Calculated properties

tetragonal CaTiO3 perovskite | DFT-HSE06 | volume: 11 Å^3/atom; vs experiment: volume 11.76 Å³/atom (298 K, diffraction)
Ca2Sr2SiGe (P-4m2) | DFT-r2SCAN | calculated minimum direct band gap: 0.630 eV